Calculated properties

When Zr2PbSrO6 (space group No. 123) (at the lattice parameters of SrPbTi2O6) is calculated with DFT-PBEsol (remark: doubtful), the hole effective mass m_h* harmonically averaged over directions is 0.665 m0. When Co3RuSi8 (space group No. 12) is calculated with AM05 (remark: doubtful: it includes the strain energy of another functional's geometry), the ΔE_f is -0.54 eV per atom. When anatase titanium dioxide (space group No. 141) ((001) plane strained biaxially by +3%) is calculated with DFT-PBE, the cell volume per atom is 11.9 Å^3/atom. When unstrained TiO2 (I41/amd) is measured, the volume is 11.17 Å³/atom (diffraction). We ran rSCAN on CSi2O6 (space group No. 21) and found that its cell volume per atom is 11.5 Å^3/atom.